- YNi2B2C [I4/mmm]: r2SCAN+D4 longitudinal sound velocity 7.05 km s⁻¹, transverse elastic wave velocity 3.66 km s⁻¹, θ_Debye 549 K [experimental value: Debye temperature 501 K (single crystal, 77 K, from elastic constants, from ultrasonic single-crystal elastic constants)]
- SnMn₃ [P6₃/mmc]: BLYP longitudinal sound velocity 4.19 km s⁻¹, transverse elastic wave velocity 2.26 km s⁻¹, θ_Debye 301 K
- B1 LiCl: r2SCAN+rVV10 longitudinal sound velocity 5.76 km s⁻¹, transverse elastic wave velocity 3.46 km s⁻¹, θ_Debye 448 K [experimental value: longitudinal speed of sound 5.273 km/s (rock salt, 295 K, Hill average of measured single-crystal constants, ultrasonic pulse), transverse speed of sound 3.046 km/s (rock salt, 295 K, Hill average of measured single-crystal constants, ultrasonic pulse), Debye temperature 422 K (calorimetric, low-temperature limit)]
- rocksalt ZrC [Fm-3m]: PBE+D3 longitudinal sound velocity 8.29 km s⁻¹, transverse elastic wave velocity 5.05 km s⁻¹, θ_Debye 709 K [experimental value: longitudinal speed of sound 8.24 km/s (298 K), Debye temperature 649 K (calorimetric, per gram-atom of alloy, low-temperature heat capacity)]
- Al₂₀V₂La [Fd-3m]: BLYP longitudinal sound velocity 6.51 km s⁻¹, transverse elastic wave velocity 3.83 km s⁻¹, θ_Debye 486 K [experimental value: Debye temperature 430 K (CeCr2Al20-type cubic, powder, calorimetric, heat capacity)]
- Hg₂Pt [P4/mmm]: vdW-DF3-opt2 longitudinal sound velocity 3.01 km s⁻¹, transverse elastic wave velocity 1.37 km s⁻¹, θ_Debye 159 K [experimental value: Debye temperature 167 K (tetragonal, 199Hg Mössbauer recoil-free fraction)]
- CeB6 [Pm-3m]: DFT-LDA longitudinal sound velocity 8.39 km s⁻¹, transverse elastic wave velocity 5.02 km s⁻¹, θ_Debye 750 K [experimental value: Debye temperature 747 K]
- WZnO₄ [P2/c]: AM05 longitudinal sound velocity 5.19 km s⁻¹, transverse elastic wave velocity 2.51 km s⁻¹, θ_Debye 373 K
- OsCa₃LiO₆ [R-3c]: r2SCAN+D4 longitudinal sound velocity 6.17 km s⁻¹, transverse elastic wave velocity 3.49 km s⁻¹, θ_Debye 503 K
- B₆P [R-3m]: LAK longitudinal sound velocity 13.8 km s⁻¹, transverse elastic wave velocity 9.07 km s⁻¹, θ_Debye 1430 K [experimental value: Debye temperature 1160 K (boron carbide type, from elastic constants, sound velocities)]
- layered VLiO₂: AM05 longitudinal sound velocity 7.70 km s⁻¹, transverse elastic wave velocity 4.38 km s⁻¹, θ_Debye 715 K
- rocksalt NaI: LAK longitudinal sound velocity 3.05 km s⁻¹, transverse elastic wave velocity 1.74 km s⁻¹, θ_Debye 177 K [experimental value: longitudinal speed of sound 2.72 km/s (298 K), transverse speed of sound 1.518 km/s (NaCl structure, polycrystal, derived from elastic constants and density, VRH average), Debye temperature 164 K (calorimetric, near 0 K, from T^3 law)]
- Ga₄Mn [Im-3m]: revPBE longitudinal sound velocity 5.15 km s⁻¹, transverse elastic wave velocity 3.13 km s⁻¹, θ_Debye 394 K [experimental value: Debye temperature 389 K (cubic PtHg4 type, calorimetric, relaxation calorimetry)]
- Nb: optB86b-vdW longitudinal sound velocity 4.95 km s⁻¹, transverse elastic wave velocity 1.70 km s⁻¹, θ_Debye 212 K [experimental value: longitudinal speed of sound 4.92 km/s (polycrystal, 293 K), transverse speed of sound 2100 m/s (bcc), Debye temperature 275 K (bcc, 298 K)]
- MgNi3C [Pm-3m]: BLYP longitudinal sound velocity 5.92 km s⁻¹, transverse elastic wave velocity 2.65 km s⁻¹, θ_Debye 381 K [experimental value: Debye temperature 284 K (calorimetric, T³ term of the low-temperature heat capacity)]
- zinc-blende InSb [F-43m]: vdW-DF-cx longitudinal sound velocity 3.47 km s⁻¹, transverse elastic wave velocity 1.87 km s⁻¹, θ_Debye 189 K [experimental value: longitudinal speed of sound 3.4 km/s, transverse speed of sound 1.91 km/s (293 K), Debye temperature 206 K (calorimetric, limit T to 0 K)]